Computed values

With HSE06, we obtain for triclinic TaI₅ (space group No. 2) a computed band gap Eg of 1.67 eV.
Calculations on cubic Co₆NiRhH₂ (space group No. 225) with r2SCAN yield a computed band gap Eg of 0.00 eV.
Calculations on tetragonal RbLiZn₃S₄ (space group No. 119) with HSEsol yield a computed band gap Eg of 1.13 eV.
Calculations on Rb2BiTaO6 (space group Fm-3m) with DD-r²SCANH with spin-orbit coupling yield a computed band gap Eg of 2.42 eV.
With DD-r²SCANH with spin-orbit coupling, we obtain for triclinic Pb₂HgCl₆ (space group No. 2) a computed band gap Eg of 4.37 eV.
With HSE06, we obtain for monoclinic CsClO₄ (space group No. 11) a computed band gap Eg of 7.69 eV.
Calculations on Ru3Rh5 (space group Cmmm) with PBE yield a computed band gap Eg of 0.00 eV.
Calculations on tetragonal Rb₂Mg₂AsP (space group No. 99) with HSE06 yield a computed band gap Eg of 2.10 eV.
Calculations on triclinic CrTaOCl₅ (space group No. 1) with r²SCAN+U yield a computed band gap Eg of 1.25 eV.
Calculations on K2Ra2V3F12 (space group I4/mmm) with r²SCAN+rVV10 yield a computed band gap Eg of 2.22 eV.
With HSE06, we obtain for orthorhombic AlSI (space group No. 29) a computed band gap Eg of 4.04 eV.
Calculations on orthorhombic UO₂I₂ (space group No. 65) with HSE06+D3 yield a computed band gap Eg of 2.10 eV.
With r²SCANh, we obtain for cubic Sr₂LaAsO₆ (space group No. 225) a computed band gap Eg of 5.63 eV.
With r²SCAN+rVV10, we obtain for orthorhombic NiTa₄Te₄ (space group No. 72) a computed band gap Eg of 0.00 eV.
With HSE06, we obtain for orthorhombic PdSeS (space group No. 19) a computed band gap Eg of 0.63 eV. When PdSeS (alloy, Pbca) is measured, the band gap is 0.65 eV.
With HSE06, we obtain for LiNbO3-type PbNiO₃ a computed band gap Eg of 1.20 eV.
With HSE06, we obtain for cubic K₂NaAgF₆ (space group No. 225) a computed band gap Eg of 2.88 eV.
Calculations on NbMn6Ge6 (space group Immm) with r2SCAN yield a computed band gap Eg of 0.00 eV.
Calculations on trigonal Bi₃SBr₇ (space group No. 156) with HSE06 yield a computed band gap Eg of 2.96 eV.
With HSE06, we obtain for NaCd2InS4 (space group Cm) a computed band gap Eg of 2.27 eV.
Calculations on rhombohedral KZn₂(BO₃)Cl₂ (space group No. 155) with HSE06 yield a computed band gap Eg of 5.63 eV. When it is measured, the optical gap is 6.39 eV (UV absorption).
With HSE06, we obtain for rhombohedral In₄SnTeS₄ (space group No. 160) a computed band gap Eg of 0.58 eV.
Calculations on orthorhombic Ba₃GeO (space group No. 62) with r2SCAN yield a computed band gap Eg of 0.51 eV. When it is measured, the band gap is 0.58 eV (orthorhombic inverse perovskite, ceramic, 300 K, diffuse reflectance).
Calculations on tetragonal BaSr₂F₆ (space group No. 139) with PBE0 yield a computed band gap Eg of 9.42 eV.